Computed values

Task: estimate the DFT (r2SCAN) result for an As1 Ir1 Te1(010) slab (Pca21, #29) (12.3 Å film).
Answer: surface energy per unit area 0.91 J m-2

Q: What does DFT-PBEsol give for a neutral vacancy on the gallium sublattice (VGa) in Ga1 N1 Zr2 (P63/mmc, #194) (32-atom cell)?
A: The density of states within about 0.4 eV of the Fermi energy is 0.426 states/eV per atom.

Task: estimate the hybrid DFT (HSE06) result for Al4 O7 Sr1 (C2/c, #15).
Answer: a 13.08 Å, unit-cell parameter b 9.032 Å and c 5.547 Å
In the lab, Al4 O7 Sr1 (C2/c) shows a = 13.039, b = 9.011, c = 5.536 Å (crystal structure refinement, on the paper's own axes).

Q: What does TM give for Ni substituting for Sn in CoSn2 (I4/mcm) (25% Ni)?
A: The density of states within about 0.4 eV of the Fermi energy is 0.761 states/eV per atom.

Q: What does SCAN+rVV10 give for a sheet of TeSe2 (C2) (5 layers) (remark: doubtful)?
A: The electron effective mass m* is 0.49 m0.

Q: What does hybrid DFT (HSE06) give for the (10-11) surface of hexagonal La2O3 (P-3m1) (8.9 Å film)?
A: The calculated electronic band gap is 2.13 eV.
Experimentally, bulk La2O3 (P-3m1) has a band gap of 5.7 eV.

Q: What does hybrid DFT (HSE06) give for Cl2 Li4 O1 (I4/mmm, #139)?
A: The V/N is 13.2 Å^3/atom.

Task: estimate the r²SCAN+rVV10 result for a Bi1 La1 Ni1(110) slab (F-43m, #216) (9.4 Å film).
Answer: calculated direct gap Eg,dir 0.464 eV